[PBEsol] ordered Ge₀.₅Si₀.₅O₂ in C2, no. 5, at 4 GPa: cell parameter a = 4.638 Å, lattice parameter b = 8.748 Å, length of lattice vector c = 8.049 Å, mass density = 3.351 g/cc, mean nearest-neighbour distance = 1.657 Å, ⟨d⟩ from the Ge site to its 4 NNs = 1.753 Å
[PBEsol] GeSi7C8 in Pm: formation energy from the elements = -0.2 eV atom⁻¹
[HSE06] Cd₂As₃I in C2/c, no. 15, +4.5% biaxial strain in the (001) plane: calculated bandgap = 1.1 eV
[rigid-ion Morse (force field)] Mg₂ZnO₃ in P3̄m1, no. 164: atomic volume = 9 A^3/atom
[CHGNet 0.3.0 (machine-learned potential)] ZnTeO4 in P2/c: bulk modulus K = 98 GPa
[PBEsol] C40 TaSi2 in P6422, -0.75% biaxial strain in the (11-20) plane: density of states N(E) averaged over approximately EF ± 0.2 eV = 0.331 states/eV per atom, strain energy = 2.510 meV per atom, average of the two in-plane principal stresses (tension taken as positive) = -3.803 GPa
[rev-vdW-DF2] MoSeS in P3̄m1, no. 164, -0.8% biaxial strain in the (0001) plane: atomic volume = 19 A^3/atom
[GLLB-SC] Zr₃TiS₄Se₄ in P3m1, no. 156: me* = 0.76 m_e
[r2SCAN] WGe2 in P6222: formation energy from the elements = 0.2 eV atom⁻¹
[mBJ] Sr₂LaTaO₆ in Pmm2, no. 25, at 2 GPa: me* = 1.44 m_e
[LAK] TaNbCN in Cm, -3.6% uniaxial strain along [010]: density of states N(E) averaged over approximately EF ± 0.4 eV = 0.376 states/eV per atom, strain energy = 23.34 meV per atom, uniaxial stress (+ tensile, − compressive) = -19.45 GPa
[PBEsol] CdZn3O4 in P3m1: atomic volume = 13 A^3/atom
[r²SCAN+D3(BJ)-ATM] argutite (GeO₂), at 10 GPa (remark: without LO-TO splitting): highest-frequency Γ mode without LO–TO splitting = 910 cm^-1 [lab value: GeO2 (rutile-type, P42/mnm) at ambient pressure: highest zone-centre phonon 873 cm⁻¹ (300 K, micro-Raman spectroscopy)]
[PET-OMAD-S (machine-learned potential)] CsTlCl₃ in Fm3̄m, no. 225, -1% uniaxial strain along [110]: strain energy = 0.055 meV per atom, uniaxial stress (+ tensile, − compressive) = -0.072 GPa
[HSEsol] orthorhombic perovskite BaTiO₃: calculated direct band gap = 3.939 eV [lab value: BaTiO3 (tetragonal, P4mm): smallest direct gap 3.13 eV (single crystal, 298 K, from k^2 extrapolation, optical absorption edge)]
[SevenNet-0 (machine-learned potential)] MgPd₂Sn₂ in P4/nmm, no. 129 (remark: without LO-TO splitting): highest-frequency Γ mode without LO–TO splitting = 215 cm^-1
[PBE] Te-I: atomic volume = 35 A^3/atom [lab value: volume 33.99 Å³/atom (diffraction)]
[rev-vdW-DF2] Na₂Hf₃Cl₈ in R3m, no. 160, +1.5% biaxial strain in the (11-20) plane (remark: doubtful: the gap is so narrow that the bands may be inverted): hole conductivity effective mass (directional harmonic mean) = 2.125 m_e
[LDA] PdCoPt₃Ni₃ in P4̄m2, no. 115: density of states N(E) averaged over approximately EF ± 0.2 eV = 1.358 states/eV per atom, spin polarization around the Fermi energy = -36.74 %, largest local spin magnetic moment μ_spin = 1.764 μ_B
[PW91] ZnHfO₃ in R3c, no. 161 (remark: doubtful: it includes the strain energy of another functional's geometry): formation energy from the elements = -2.6 eV atom⁻¹
[PBE+D3(BJ)] ZrSnS₃Te in P3m1, no. 156, -0.5% biaxial strain in the (0001) plane: cell parameter a = 3.701 Å, length of lattice vector c = 24.23 Å, mass density = 5.011 g/cc, mean nearest-neighbour distance = 2.631 Å, minimum first-shell coordination distance d_min of Te = 2.910 Å, longest Te bond length in the first coordination shell = 2.925 Å
[PBE+D3(BJ)] 2H-TaS₂ in P6₃/mmc, no. 194: cell parameter a = 3.301 Å, length of lattice vector c = 11.71 Å, mass density = 7.368 g/cc, mean nearest-neighbour distance = 2.468 Å [lab value: a = 3.314 Å (hexagonal), density 6.86 g/cm³ (hexagonal)]
[optB86b-vdW] MgSn2ZnO4 in P4/nmm, at 4 GPa: calculated bandgap = 1.2 eV
[vdW-DF-C09] NaBaZrBiO₆ in F4̄3m, no. 216, +1% biaxial strain in the (001) plane (remark: doubtful): me* = 0.33 m_e